[DFT (PBEsol)] Bi2WO6 [Aea2]: lattice constant a = 5.468 Å, lattice constant b = 16.55 Å, lattice constant c = 5.471 Å, density = 9.363 g/cm³, mean distance to the nearest neighbour = 2.001 Å; vs observed: Bi2WO6 (Aea2): a = 5.461 Å (nanostructure, powder XRD, on the paper's own axes); Bi2WO6 (Pca21): density = 9.5 g/cm³
[DFT (PBEsol)] In2AlP2As [Cm, No. 8], uniaxial strain ε = -2% along [010]: lattice constant a = 13.63 Å, lattice constant b = 4.018 Å, lattice constant c = 5.862 Å, density = 4.500 g/cm³, mean distance to the nearest neighbour = 2.439 Å, shortest distance from Al to its first shell of neighbours = 2.359 Å